{"formula": "chalcopyrite AgInSe2", "sg": "I-42d", "xc": "rVV10", "volume [Å³/atom]": 29, "measured": "volume 27.27 Å³/atom (diffraction)"}
{"formula": "CaTe₂O₅", "sg": "P2₁/c, No. 14", "case": "r2SCAN+rVV10 optimized structure", "xc": "r2SCAN", "remark": "of the electrons alone, at long wavelengths", "refractive index": 1.91, "birefringence": 0.163}
{"formula": "Tl2SnS3", "sg": "C2/m", "case": "on the r2SCAN+rVV10 structure", "xc": "HLE17", "calculated least direct gap [eV]": 1.20, "measured": "band gap 1.44 eV (monoclinic)"}
{"formula": "Mg₁₀Si₃O₁₄(OH)₄", "sg": "Pnn2, No. 34", "xc": "r2SCAN+D3", "energy of formation [eV/atom]": -2.8, "measured": "Mg10Si3O14(OH)4 (superhydrous B, Pnnm): formation enthalpy -9328 kJ/mol (298 K, drop-solution calorimetry)"}
{"formula": "cubic Laves phase LaRh₂", "xc": "r2SCANh", "lattice constant a [Å]": 7.629, "measured": "a = 7.646 Å (C15, X-ray diffraction)"}
{"formula": "AgAlTe2", "sg": "I-42d", "xc": "HSE06", "calculated band gap [eV]": 2.1, "measured": "band gap 2.27 eV (chalcopyrite, 300 K)"}
{"formula": "Sn₄As₃", "sg": "R3̄m, No. 166", "xc": "PET-MAD, harmonic, on a structure that the potential relaxed and DFT didn't", "remark": "without LO-TO splitting", "top optical phonon [cm-1]": 166, "measured": "Sn4As3 (R3m): highest zone-centre phonon 178 cm⁻¹ (single crystal, polarized Raman)"}
{"formula": "cubic BaZrO3", "sg": "Pm-3m", "xc": "LDA", "remark": "the highest polar mode's", "TO phonon at Γ [cm⁻¹]": 526}
{"formula": "skutterudite cobalt triarsenide", "xc": "AM05", "isotropic shear modulus [GPa]": 92.2, "isotropic Young's modulus [GPa]": 223, "isotropic Poisson's ratio": 0.212, "elastic constant C11 [GPa]": 272, "elastic constant C12 [GPa]": 58.2, "elastic constant C13 [GPa]": 58.2}
{"formula": "hematite (iron sesquioxide)", "xc": "vdW-DF3-opt2", "remark": "in its own antiferromagnetic order", "net moment [μB/atom]": 0.0, "measured": "saturation moment per atom 0.002 μB (α (hematite), in a saturating field, along perpendicular to [111], weak ferromagnetic moment of canted antiferromagnet)"}
{"formula": "pyrite-type manganese ditelluride", "sg": "Pa3̄, No. 205", "xc": "r2SCAN", "energy of formation [eV/atom]": -0.4, "measured": "formation enthalpy -125.6 kJ/mol"}
{"formula": "Ca₃Ga₃TaSi₂O₁₄ (catangasite)", "sg": "P321, No. 150", "xc": "r2SCAN", "isotropic shear modulus [GPa]": 41.1, "isotropic Young's modulus [GPa]": 110, "isotropic Poisson's ratio": 0.338, "elastic constant C11 [GPa]": 160, "elastic constant C12 [GPa]": 77.8, "elastic constant C13 [GPa]": 80.5, "measured": "C11 156.4 GPa (296 K, at constant electric field), C12 74.6 GPa (296 K, at constant electric field), C13 77.6 GPa (296 K, at constant electric field)"}
{"formula": "Ba2BiInSe5", "sg": "Cmc21", "case": "on the r2SCAN+rVV10 structure", "xc": "B3LYP", "calculated least direct gap [eV]": 2.39}
{"formula": "NaCl-type thulium monoarsenide", "xc": "LDA", "energy of formation [eV/atom]": -1.6, "measured": "formation enthalpy -72.8 kcal/mol (NaCl structure)"}
{"formula": "B2 HfCo", "xc": "HSE06+D3", "spin moment of Hf [μB]": 0.29, "spin moment of Co [μB]": 1.69}
{"formula": "cubic double perovskite barium magnesium tungstate", "xc": "RPBE", "remark": "the highest of several", "LO phonon at Γ [cm⁻¹]": 655}